Computed values

Ga2ScAlO6 (C2/m) / PBEsol / formation energy: -2.49 eV atom⁻¹
SrTe3 (P-421m), at 2 GPa / r2SCAN / average volume per atom: 31.8 A^3/atom
orthorhombic bismuth sulfide (Bi2S3) (No. 56) / r2SCAN (remark: doubtful) / electron effective mass: 0.36 m₀ [expt.: Bi2S3 (Pnma): electron mass 0.76 m_e (polycrystal, 3.4e+19 carriers per cm³, 295 K)]
tetragonal yttrium germanide YGe2 (No. 141), +2% biaxial strain in the (001) plane / PBEsol / average volume per atom: 21.6 A^3/atom
tetragonal Ti6MnCo intermetallic (No. 139) / PBEsol / average volume per atom: 14.5 A^3/atom
monoclinic rhodium rhenium arsenide Rh3ReAs4 (No. 6), +2% biaxial strain in the (001) plane / r²SCAN+SOC / D(E) averaged from about 0.2 eV below to about 0.2 eV above EF: 0.513 states/eV per atom
RuVCoGa (F-43m), on the lattice of RuFeCoGa / HSE06 / D(E) averaged from about 0.2 eV below to about 0.2 eV above EF: 0.317 states/eV per atom / spin polarization near EF: 99.90 % / maximum local spin moment: 1.596 Bohr magnetons
monoclinic Sc6PBi5 (No. 12) / vdW-DF-C09 / D(E) averaged from about 0.4 eV below to about 0.4 eV above EF: 0.275 states/eV per atom
trigonal ordered ZrSe0.5S0.5 (No. 164) / SOGGA (remark: doubtful: it includes the strain energy of another functional's geometry) / formation energy: -1.57 eV atom⁻¹
monoclinic magnesium zirconium vanadium nitride Mg2ZrVN4 (No. 10) / LAK / D(E) averaged from about 0.2 eV below to about 0.2 eV above EF: 0.394 states/eV per atom
trigonal indium telluride InTe2 (No. 164), -0.5% biaxial strain in the (10-10) plane / HSEsol / D(E) averaged from about 0.2 eV below to about 0.2 eV above EF: 0.490 states/eV per atom / mean carrier speed at the Fermi energy: 8.445 10⁵ m/s
Ga7N3As3Sb (Imm2) / SG4 (remark: doubtful: it includes the strain energy of another functional's geometry) / formation energy: -0.05 eV atom⁻¹
hexagonal indium tin nitride In2SnN (No. 194) / r2SCAN / formation energy: 0.25 eV atom⁻¹
tetragonal hafnium rhodium silver silicide HfRh4Ag2Si (No. 123) / HSEsol+SOC / D(E) averaged from about 0.2 eV below to about 0.2 eV above EF: 0.354 states/eV per atom
tetragonal MgZnSiAl2 (No. 107), +3% uniaxial strain along [110], other dimensions held / HSE06 / D(E) averaged from about 0.2 eV below to about 0.2 eV above EF: 0.282 states/eV per atom
tetragonal Ti5WCo4 intermetallic (No. 123) / PET-OMat-S (machine-learned potential) / average volume per atom: 13.8 A^3/atom